[DFT-PBE] Pd2GaSb [Pmn21]: average volume per atom = 18.7 Å³/atom
[DFT-PBEsol] ordered GeSe0.5Te0.5 [P4/mmm, tetragonal], at 0.5 GPa: average volume per atom = 23.4 Å³/atom
[MACE-MPA-0 (machine-learned potential)] GeZn3O4 [P3m1, trigonal]: average volume per atom = 13.5 Å³/atom
[DFT-PBEsol] tantalum monocarbide [P6_3/mmc, hexagonal], started as wurtzite: average volume per atom = 12.9 Å³/atom; vs measured: TaC (Fm-3m): volume 11.04 Å³/atom (diffraction)
[SevenNet-0 (machine-learned potential)] ScAlO3 [R-3]: average volume per atom = 10.3 Å³/atom; vs measured: ScAlO3 (Pnma): volume 9.30 Å³/atom (293 K, diffraction)
[MACE-MPA-0 (machine-learned potential)] Fe3GeS4O [P-6m2, hexagonal], -1.2% biaxial strain in the (0001) plane: average volume per atom = 17.5 Å³/atom
[DFT-PBEsol] NiCoFe2B4 [Pm, monoclinic], +1% biaxial strain in the (010) plane: average volume per atom = 7.7 Å³/atom
[DFT-PBEsol] Cu3Ca2Ba2HgO8 [P4/mmm, tetragonal]: average volume per atom = 14.6 Å³/atom
[DFT-PBE] Ta3Mg2Ba3Sb10 [Amm2, orthorhombic]: average volume per atom = 27.3 Å³/atom
[DFT-PBEsol] ordered Sn0.5Si0.5O2 [P2, monoclinic], -2% uniaxial strain along [010]: average volume per atom = 13.8 Å³/atom
[PBE+D3(BJ)] ordered Sn1.5Ge0.5SiN4 [Pm, monoclinic], -0.8% biaxial strain in the (010) plane: average volume per atom = 13.8 Å³/atom
[PET-OMAD-S (machine-learned potential)] AlGa3In2P6 [Cm, monoclinic], at 9 GPa: average volume per atom = 18.1 Å³/atom